DFT results

When the (110) face of Sr2LuTaO6 (space group C2/m) (against: SiC) is calculated with HSE06, with the vacuum from r2SCAN, the ionisation potential at the HSE06 level is 5.88 eV and the HSE06 electron affinity is 0.48 eV.

We ran HSE06, with the vacuum from r2SCAN+rVV10 on the (010) face of Tl2Cu2SiS4 (space group Ccce) and found that its ionisation potential at the HSE06 level is 4.09 eV and its depth of the HSE06 conduction band edge below the vacuum level at the most stable surface is 2.38 eV.

When the (100) surface of Ge2SeS (space group P21/m) is calculated with HSE06, with the vacuum from r2SCAN+rVV10, the ionisation potential at the HSE06 level is 5.05 eV and the depth of the HSE06 conduction band edge below the vacuum level at the most stable surface is 3.55 eV. In experiments on Ge2SeS (alloy, Pnma), the ionisation energy is 5.6 eV (XPS).

When the (100) surface of LaOI (space group P4/nmm) (atoms: as cut) is calculated with HSE06, with the vacuum from r2SCAN+rVV10, the ionisation potential at the HSE06 level is 5.23 eV and the HSE06 electron affinity is 0.82 eV.

We ran HSE06, with the vacuum from r2SCAN+rVV10 on the (11-20) face of LiBiCr2O8 (space group R3) and found that its ionisation potential at the HSE06 level is 7.93 eV and its depth of the HSE06 conduction band edge below the vacuum level at the most stable surface is 4.83 eV.

When the (100) face of CuGaI4 (space group I-4) is calculated with HSE06, with the vacuum from r2SCAN+rVV10, the ionisation potential at the HSE06 level is 6.45 eV and the depth of the HSE06 conduction band edge below the vacuum level at the most stable surface is 3.72 eV.

When the (100) face of TlSbO2 (space group P21/m) is calculated with HSE06, with the vacuum from r2SCAN+rVV10, the ionisation potential at the HSE06 level is 5.38 eV and the HSE06 electron affinity is 2.49 eV.

When the (112) face of scheelite yttrium lithium fluoride (against: GaAs) is calculated with HSE06, with the vacuum from r2SCAN+rVV10, the ionisation potential at the HSE06 level is 10.59 eV and the HSE06 electron affinity is 0.19 eV.

We ran HSE06, with the vacuum from r2SCAN+rVV10 on the (11-20) face of copper aluminum disulfide (space group R3m) and found that its ionisation potential at the HSE06 level is 5.15 eV and its depth of the HSE06 conduction band edge below the vacuum level at the most stable surface is 4.18 eV.

We ran HSE06, with the vacuum from r2SCAN+rVV10 on the (001) face of Th3N2S2F2 (space group I-4m2) and found that its ionisation potential at the HSE06 level is 6.90 eV and its depth of the HSE06 conduction band edge below the vacuum level at the most stable surface is 4.66 eV.

When the (010) face of TlBiO2(NO3)2 (space group P2/c) is calculated with HSE06, with the vacuum from r2SCAN+rVV10, the ionisation potential at the HSE06 level is 9.06 eV and the HSE06 electron affinity is 6.31 eV.

We ran HSE06, with the vacuum from r2SCAN+rVV10 on the (100) face of ferroelastic lead(II) phosphate (against: CdTe) and found that its ionisation potential at the HSE06 level is 6.11 eV and its HSE06 electron affinity is 1.33 eV.